[DFT (r2SCAN)] NbBr2F2 [I4/mmm]: minimum plasma energy over polarizations = 0.30 eV, α_sol (flat surface) = 81 %, plasmonic quality factor −ε_1/ε_2 at 633 nm = 0.00, R at 633 nm = 20 %, luminous transmittance in daylight (10 nm film) = 78 %
[r2SCAN+rVV10] Ga3PTe3 [Pc]: ΔH_f = -0.39 eV/atom
[DFT (r2SCAN)] HfTi2O3 [P-62m]: calculated density = 8.17 g/cc, energy relative to competing phases = 111 meV/atom, atomisation energy per atom = 6.82 eV/atom, total DOS at the Fermi energy = 0.07 per eV per atom
[DD-r2SCANH with spin-orbit coupling] Cs2NaBiCl6 [Fm-3m]: calculated E_gap = 5.17 eV; vs measured: optical gap = 3.42 eV (UV-vis absorption)
[r2SCAN+rVV10 with independent particles and HSE06's gap, where absorption reaches 1 per μm] CuMgAsSe4 [I-4] (remark: by direct transitions alone, 0.06 eV above the indirect gap): optical absorption edge taken at α = 1 μm⁻¹ = 1.45 eV
[r2SCAN+rVV10] CsIn(SeO3)2 [R-3m]: calculated density = 4.74 g/cc, energy relative to competing phases = -36 meV/atom, atomisation energy per atom = 4.02 eV/atom
[DFT (r2SCAN)] CaZnSi [P63/mmc]: ΔH_f = -0.53 eV/atom
[r2SCAN+rVV10] LiBr3·2H2O [P1]: atomic volume = 15.9 Å3/atom
[DFT (PBEsol)] K2Se3 [Cmc21]: ΔH_f = -0.80 eV/atom
[the Bethe-Salpeter equation (on r2SCAN's bands)] ThO(OH)Cl [P3m1], gap: G0W0: BSE binding energy of the lowest singlet exciton = 1.029 eV, energy of the first bright exciton relative to the lowest singlet exciton = 0.000 meV, total oscillator strength f_tot of the first bright exciton = 0.93 per nm³, energy of the lowest singlet exciton relative to the lowest triplet = 73.3 meV
[hybrid DFT (HSE06)] Ba3Hf2O7 [I4/mmm]: calculated smallest direct gap = 5.29 eV
[r2SCAN+rVV10] Na2LiPS4 [I-42m]: ε(0) = 10.5
[r2SCAN+rVV10 with independent particles and HSE06's gap, at 589 nm] vacancy-ordered double perovskite cesium hexachlorostannate(IV): double refraction at 589 nm (if that is longer than the direct-gap wavelength) = 0.000, refractive index at 589 nm (for photon energies below the direct gap) = 1.77
[r2SCAN, of the electrons alone, at long wavelengths] Lu2CdSe4 [Fd-3m]: birefringence = 0.000, index of refraction (n) = 2.556
[DFT (r2SCAN)] double perovskite Sr2CrOsO6 [R-3]: atomic volume = 11.9 Å3/atom
[DFT (r2SCAN)] KPd3Bi4 [P-3m1]: net spin moment = 0.00 μ_B/atom